## RuFeAl2 (P4/mmm)
SevenNet-0 (machine-learned potential) results
incompressibility: 145 GPa

## ordered Sn0.125Si0.375Ge0.5 (P-43m, #215)
SevenNet-0 (machine-learned potential) results
lowest zone-center optical phonon frequency (negative if imaginary): 82.55 cm⁻¹

## ordered Zn0.5Hg0.5S0.5Se0.5 (R3m, #160)
DFT-PBE results
cell volume per atom: 25.2 Å³/atom

## H2Cd2SiO5 (Imm2)
revTPSS results
remark: doubtful: it includes the strain energy of another functional's geometry
formation enthalpy: -1.48 eV/atom

## ordered MoZr0.5Ti0.5N2 (Pmm2, #25)
DFT (r2SCAN) results
remark: doubtful: it includes the strain energy of another functional's geometry
formation enthalpy: -1.09 eV/atom

## PtRb2S2 (Immm, #71), -2.4% [100] uniaxial strain
CHGNet 0.3.0 (machine-learned potential) results
cell volume per atom: 27.5 Å³/atom
measured: unstrained PtRb2S2 (Immm): volume = 26.33 Å³/atom (diffraction)

## O7WZn4 (F-43m, #216), +2% (111) biaxial strain
HSE06@PBE results
computed E_g (direct): 4.582 eV

## B8FeMg3 (Cmmm, #65), +1.5% (001) biaxial strain
DFT (r2SCAN) results
remark: doubtful
cell volume per atom: 9.3 Å³/atom

## MnNiSb (I-4m2, #119), same cell size and shape as AuMnSb
DFT-PBE results
average nearest-neighbor distance ⟨d_NN⟩: 2.787 angstrom
⟨d⟩ from the Ni site to its 8 NNs: 2.787 angstrom

## AsB4N2P (P-42m, #111)
DFT-PBEsol results
cell volume per atom: 9.0 Å³/atom

## As4Eu2Na4Sn (Cc, #9)
PBE+U results
unit cell dimension a: 9.834 angstrom
cell parameter along the b axis: 17.02 angstrom
lattice parameter c: 7.511 angstrom
angle between the a and c axes of the conventional cell: 91.80 °

## K3NaAu8 (P3m1)
DFT-PBE results
unit cell dimension a: 5.745 angstrom
lattice parameter c: 9.735 angstrom
volumetric mass density: 10.24 g cm⁻³
average nearest-neighbor distance ⟨d_NN⟩: 3.039 angstrom

## ordered Sc0.5In0.25Al0.25N (P2/m, #10), -1.5% (001) biaxial strain
DFT (LDA) results
cell volume per atom: 10.4 Å³/atom

## ordered Ge0.25Si0.75 (P3m1, #156), +2% (10-10) biaxial strain
DFT (LDA) results
lowest zone-center optical phonon frequency (negative if imaginary): 88.97 cm⁻¹

## SnSi5C6 (P3m1)
MACE-MPA-0 (machine-learned potential) results
cell volume per atom: 11.4 Å³/atom

## rutile germanium oxide
DFT-PBEsol results
ΔE (vs. P3221 phase): -82.15 meV atom⁻¹